When Cd₂HgS₂Se (space group P1, No. 1) is calculated with HSE06+D3(BJ), the calculated energy gap is 1.43 eV.
We ran HSE06 on HgCd₃Se₃Te (space group P3m1, No. 156) and found that its calculated energy gap is 0.47 eV.
We ran GW (G0W0 from HSE06) on Cd2Br3Cl3 (space group C2) and found that its calculated energy gap is 5.71 eV.
We ran GW (G0W0 from r2SCAN) on Ge2Te5 (space group C2/m) and found that its calculated energy gap is 0.32 eV.
We ran HISS on Sr₂BiI (space group R3̄m, No. 166) and found that its calculated energy gap is 1.76 eV.
When ZnCd₂O₃ (space group Cmc2₁, No. 36) is calculated with CAM-B3LYP, the calculated energy gap is 4.32 eV.
When CsVF3 (space group Pm-3m) is calculated with GAM, the calculated energy gap is 1.47 eV.
When Ru₂NiAl₃ (space group P3̄m1, No. 164) (at 7.5 GPa) is calculated with optB88-vdW, the calculated energy gap is 0.00 eV.
We ran rVV10 on CaMnBr₅Cl (space group P1, No. 1) and found that its calculated energy gap is 0.63 eV.
We ran MN15-L on Fr₂Na₆Te₃Se (space group Fmm2, No. 42) and found that its calculated energy gap is 1.10 eV.
We ran HSE06 on BaPb2Te3 (space group P-3m1) (on the lattice of BaSn2Te3) and found that its calculated energy gap is 1.74 eV.
When PbSi₅C₆ (space group P31m, No. 157) is calculated with GW (G0W0 from r2SCAN), the calculated energy gap is 2.80 eV.
When Pd4Sn (space group Cmmm) is calculated with HSE06, the calculated energy gap is 0.00 eV.
We ran r2SCAN on K2GeBr4 (space group C2/m) (on the lattice of K2SnBr4) and found that its calculated energy gap is 2.58 eV.
We ran HSE06 on Li2ZrO3 (space group Cmmm) and found that its calculated energy gap is 5.15 eV. Experimentally, Li2ZrO3 (C2/c) has a smallest direct gap of 5.5 eV (powder, UV-vis diffuse reflectance).
We ran r2SCAN+rVV10+SOC on ordered ZnS₀.₂₅Se₀.₇₅ (space group I4̄2m, No. 121) (uniaxial [001] strain of +1%) and found that its calculated energy gap is 1.93 eV.
We ran r2SCAN on Co3IrPt8 (space group C2/m) and found that its calculated energy gap is 0.00 eV.
When W2Ti2S7Se (space group P3m1) (+3% biaxial strain in the (0001) plane, other dimensions held) is calculated with HSE06+D3(BJ), the calculated energy gap is 0.00 eV.
We ran HSE06 on cubic inverse perovskite Sr₃GeO (at the lattice parameters of Sr₃SnO) and found that its calculated energy gap is 0.37 eV.
We ran HSE06 on PtAlGe (space group F-43m) and found that its calculated energy gap is 0.00 eV.
When RbK2ScCl6 (space group R-3) (+1% uniaxial strain along [11-20]) is calculated with DD-PBE0, the calculated energy gap is 8.18 eV.
When Ni₇Al (space group I4/mmm, No. 139) ((100) in-plane biaxial strain of +1.5%, no out-of-plane cell relaxation) is calculated with r2SCAN, the calculated energy gap is 0.00 eV.
When AgCu (space group P4/mmm, No. 123) is calculated with r2SCAN, the calculated energy gap is 0.00 eV.
We ran WC on Zr4NiSn (space group I422) and found that its calculated energy gap is 0.00 eV.